L12 Pt3Mn (space group Pm-3m) by MS2 → volume per atom 14.6 Å^3/atom; vs experiment: volume 14.80 Å³/atom (diffraction)
FeNiO2 (space group #12) by DFT (LDA) → theoretical bandgap 0.00 eV
Al2SeS, sheet by PBE+D3(BJ) → hole effective mass mh* harmonically averaged over directions 2.650 m₀, average in-plane Young's modulus of the sheet 76.29 N/m
orthorhombic magnesium silicon nitride by HSE06@PBE → theoretical bandgap 5.49 eV; vs experiment: band gap 5.6 eV (X-ray emission and absorption)
InGaTeSe (space group P2/m), +1.6% uniaxial strain along [001], other dimensions held by PET-MAD-S 1.6 (machine-learned potential) → strain energy 1.174 meV/atom, σ (uniaxial, tension positive) 0.901 GPa
indium monoselenide, isolated sheet, +1.5% in-plane biaxial strain by DFT-PBEsol → theoretical minimum direct band gap 1.453 eV
InGaBSb3 (space group P3m1) by PET-OMAD-S (machine-learned potential) → lowest zone-center optical phonon frequency (negative if imaginary) 20.36 cm⁻¹
KZnInH6 (space group #187) by DFT-PBEsol → lowest zone-center optical phonon frequency (negative if imaginary) -255.8 cm⁻¹
CdCu3O4 (space group #6) by PW91+U → Fermi-level density of states 0.517 states/eV per atom
kesterite Cu2ZnGeTe4, under biaxial strain of +1.6% in the (001) plane by DFT-PBEsol → volume per atom 26.9 Å^3/atom
LaMn2Ge2 (space group #139), alternating spin-up and spin-down (001) planes by DFT-PBE → total magnetic moment per atom 0.00 μB per atom; vs experiment: LaMn2Ge2 (ThCr2Si2 type, I4/mmm): saturation moment per atom 0.6 μB (powder, 4.2 K, at 20 kOe, Faraday method)
SnTa3CGe3 (space group #8) by SevenNet-0 (machine-learned potential) (remark: doubtful: it relaxed to a cell whose proportions differ from the given one's by over 8%) → volume per atom 17.2 Å^3/atom
TaSiC2 (space group #6), under biaxial strain of +2% in the (001) plane by MACE-MPA-0 (machine-learned potential) → volume per atom 12.6 Å^3/atom
TaMoCuAl5 (space group #123), (001) plane strained biaxially by -3%, remaining dimensions unchanged by DFT (r2SCAN) → mean density of states in a window of roughly ±0.2 eV centred on EF 0.306 states/eV per atom, strain energy 35.79 meV/atom, mean in-plane stress (negative in compression) -13.68 GPa
Zn4S2SeTe (space group #1), 58% unlike-species pairs, P1 ordering by PET-OMat-S (machine-learned potential) → volume per atom 23.2 Å^3/atom
Al2AsP (space group R-3m) by TPSS → mean density of states in a window of roughly ±0.2 eV centred on EF 0.304 states/eV per atom, mean Fermi speed 7.007 10⁵ m/s
AlB5N4P2 (space group #156) by PBE+D3(BJ) → formation energy from the elements -0.24 eV atom⁻¹
PdNiGe2 (space group #26), under biaxial strain of -3% in the (001) plane by DFT (r2SCAN) → maximum distance from Ge to its first-shell neighbors 2.899 Å, strain component in the direction normal to (001) 3.966 %
aluminum arsenate (space group #82), -1% uniaxial deformation along [001] by PET-OMat-S+D3(BJ) (machine-learned potential) → volume per atom 16.1 Å^3/atom; vs experiment: unstrained AlAsO4 (P3121): volume 13.66 Å³/atom (diffraction)
GaAl4As5 (space group R3m), +3.6% biaxial strain in the (0001) plane by DFT-PBE → strain energy 26.50 meV/atom, mean in-plane stress (negative in compression) 4.741 GPa
InAlS3 (space group #161), under biaxial strain of -2% in the (0001) plane by DFT-PBEsol → lattice parameter a 6.176 Å, unit-cell parameter c 17.07 Å, mass per unit volume 4.206 g/cc, mean NN distance 2.398 Å, shortest S–X distance (X in the first shell) 2.372 Å, maximum distance from S to its first-shell neighbors 2.668 Å
RbBiZr2O6 (space group #123) by optB88-vdW → electron band mass 0.43 m₀
Mo3Fe3AlGe (space group #6) by DFT-PBE → mean density of states in a window of roughly ±0.2 eV centred on EF 0.786 states/eV per atom, spin polarization around the Fermi energy -2.60 %, largest on-site spin moment 2.145 μB
B3 silver chloride by DFT-PBEsol → G_Hill 2.33 GPa, Young's modulus (Voigt–Reuss–Hill average) 6.85 GPa, C11 40.83 GPa, C12 38.63 GPa, C44 3.82 GPa; vs experiment: AgCl (Fm-3m): Young's modulus 20 GPa; AgCl (rock salt, Fm-3m): shear modulus 8.1 GPa (300 K, Hill average of single-crystal constants, ultrasonic pulse)